- Ca2 O6 Sn1 Ti1 [Pmm2]: rigid-ion Morse (force field) (remark: doubtful) volume 12.2 Å³/atom
- ordered Mo0.5W0.5S1.5Se0.5 [Pm]: GFN1-xTB (tight binding) (remark: doubtful: it relaxed to a cell whose proportions differ from the given one's by over 8%) volume 17.5 Å³/atom
- Fe2 Ni5 Pt1 [Pmmm], (001) plane strained biaxially by -3%: DFT (PBE) volume 11.5 Å³/atom
- F2 N1 Na4 P1 [P3m1]: SevenNet-l3i5 (machine-learned potential) volume 16.4 Å³/atom
- YDS [P2_1/m], +2% axial strain in the [100] direction: DFT (PBEsol) volume 12.8 Å³/atom; vs experiment: unstrained Y2Si2O7 (P21/m): volume = 12.79 Å³/atom (diffraction)
- Sb4 Sn3 [Fd-3m], pressurized to 3 GPa: DFT (PBEsol) volume 31.4 Å³/atom
- Mo3 Re1 S8 [P-6m2], (0001) plane strained biaxially by +2.4%: GFN1-xTB (tight binding) (remark: doubtful: it relaxed to a cell whose proportions differ from the given one's by over 8%) volume 18.5 Å³/atom
- rock-salt TaC [Fm-3m]: PET-OMAD-S (machine-learned potential) volume 10.9 Å³/atom; vs experiment: volume = 11.04 Å³/atom (diffraction)